Simulation summary

[EAM (force field)] monoclinic Au2Pt3Ag (C2, No. 5): G_H = 43.89 GPa, VRH-averaged elastic modulus E = 123.4 GPa, highest phonon frequency at q = 0 for the cell used in the calculation = 173.7 cm^-1, ΔE_mix vs. C2/c Ag2Au and C2/c Pt2Au = 62.55 meV atom⁻¹, Voigt-Reuss-Hill Poisson ratio ν_VRH = 0.406, polycrystalline longitudinal elastic wave velocity v_l = 3.788 km s⁻¹
[EAM (force field)] cubic iron (Fm-3m, No. 225): bulk modulus B = 101 GPa [experimental value: Fe (Im-3m): bulk modulus = 170 GPa (293 K)]
[optB86b-vdW] trigonal AlGaNP(11-20) surface (P3m1, No. 156), film thickness 7.0 Å: conduction band minimum below the vacuum level = 4.20 eV
[PBE+D3(BJ)] rhombohedral Sb2SeTe2 (R3m, No. 160), two-dimensional (2D) nanosheet, number of layers: 1: calculated E_g^dir = 0.902 eV [experimental value: bulk Sb2SeTe2 (alloy, R-3m): band gap = 0.38 eV (4.2 K, infrared transmission)]
[BLYP] MgGa3 (P63/mmc), neutral Mg-on-Ga antisite, 24-atom cell (remark: doubtful): mean density of states in a window of roughly ±0.4 eV centred on E_F = 0.404 states/eV per atom
[PBE+D3(BJ)] WMoS3Se (P3m1), Bi substituting for S (site 2 of 3), 8.33% Bi: unit-cell parameter a = 3.187 Å, unit-cell parameter c = 12.71 Å, average distance from the dopant site to its 3 nearest neighbors = 2.854 Å, change in average atomic volume = 3.957 %
[PBEsol] orthorhombic ReMo2 (Fmmm, No. 69): mean density of states in a window of roughly ±0.2 eV centred on E_F = 0.878 states/eV per atom, average Fermi velocity = 6.534 10⁵ m/s
[r2SCAN] orthorhombic BiGaNiIr(100) surface (Pmn21, No. 31), film thickness 5.9 Å: surface formation energy = 1.12 J m⁻²